wurtzite BeO: calculated and measured properties

Lattice thermal conductivity at 300 K
- experiment: 210 W/(m K) (thermal conductivity, 300 K)
- calculated, PET-OMat-S+D3(BJ) (machine-learned potential): 353.8 W/(m K)
- calculated, PET-OMAD-S (machine-learned potential): 336.3 W/(m K)
- calculated, DFT (r2SCAN): 353.9 W/(m K)
- calculated, DFT-PBEsol: 366 W/(m K)
- calculated, Boltzmann equation in r2SCAN: 379.6 W/(m K)
- calculated, Boltzmann equation in the hybrid HSE06: 388.9 W/(m K)
- calculated, PET-MAD-S 1.6 (machine-learned potential): 330.1 W/(m K)
- calculated, Slack's formula on r2SCAN+rVV10's elastic constants: 128.2 W/(m K)
- calculated, Boltzmann equation in the hybrid HSE06, by the Boltzmann equation in HSE06: 388.9 W/(m K)
- calculated, PET-OMat-S (machine-learned potential): 297.5 W/(m K)
- calculated, Slack's formula on r2SCAN's elastic constants: 129.9 W/(m K)
- calculated, PET-OMAD-S+D3(BJ) (machine-learned potential): 373.5 W/(m K)

C13
- experiment: 88.5 GPa (at room temperature, on a single crystal)
- experiment: 88 GPa (bromellite)
- experiment: 88.48 GPa (single crystal)
- experiment: 82 GPa (from X-ray data)
- calculated, vdW-DF3-opt2: 84.6 GPa
- calculated, AM05: 86.9 GPa
- calculated, SevenNet-0 (machine-learned potential): 97.9 GPa
- calculated, r2SCAN+D3: 89.1 GPa
- calculated, PBE+D3: 86.3 GPa
- calculated, DFT (LDA): 96.1 GPa
- calculated, DFT (r2SCAN): 85.6 GPa
- calculated, DFT-PBEsol: 89.38 GPa
- calculated, PBE0: 91.5 GPa
- calculated, HSEsol: 96.1 GPa
- calculated, rVV10: 81.2 GPa
- calculated, RPBE: 77.7 GPa
- calculated, hybrid DFT (HSE06): 91.4 GPa
- calculated, DFT-PBE: 83.2 GPa

Static dielectric constant
- experiment: 6.8 (ceramic, at 1 MHz)
- experiment: 6.5 (298 K)
- experiment: 6.9 (ceramic, 97% BeO)
- calculated, r2SCAN+D3(BJ): 6.832
- calculated, r2SCAN+D4: 6.87
- calculated, DFT (r2SCAN): 6.95
- calculated, HSE06+D3: 6.68
- calculated, PBE0: 6.92
- calculated, PBEsol+D3(BJ): 6.92
- calculated, SG4: 7.082
- calculated, r2SCAN0: 6.73
- calculated, B3LYP: 7.09
- calculated, DFT-PBE: 7.336
- calculated, DFT-PBEsol: 7.086
- calculated, hybrid DFT (HSE06): 6.91
- calculated, r2SCANh: 6.86
- calculated, DFT (LDA): 6.82